Within DFT (r2SCAN), Pb4GeS2Se3 in R-3m, No. 166 (-1% biaxial strain in the (11-20) plane) is found to have a volume per atom of 26.5 Å3/atom.
ZrSn2O6 in P-31m, No. 162 was studied in DFT (r2SCAN), where its volume per atom equals 12.3 Å3/atom.
Within hybrid DFT (HSE06), CaZn5Se2Te4 in P3m1 is found to have a volume per atom of 29.0 Å3/atom.
In experiments on C18H12 (C2/c), the volume is 9.49 Å³/atom (125 K, diffraction). C18H12 in C2/c, No. 15 was studied in r2SCAN+D3(BJ), where its volume per atom equals 9.2 Å3/atom.
Within DFT (r2SCAN), Cd6LaSc in P4/mmm, No. 123 (+0.8% biaxial strain in the (001) plane) is found to have a volume per atom of 23.1 Å3/atom.
Within r2SCAN+D3(BJ), InGa3Sb2As2 in P3m1, No. 156 is found to have a volume per atom of 26.8 Å3/atom.
Y3TiCo8 in R3m, No. 160 (at 2.5 GPa) was studied in PET-OMat-S (machine-learned potential), where its volume per atom equals 14.1 Å3/atom.
Experimentally, unstrained C18H12CuS12 (P-1) has a volume of 12.90 Å³/atom (293 K, diffraction). C18H12CuS12 in P-1 (-0.75% biaxial strain in the (010) plane) was studied in r2SCAN+rVV10, where its volume per atom equals 12.3 Å3/atom.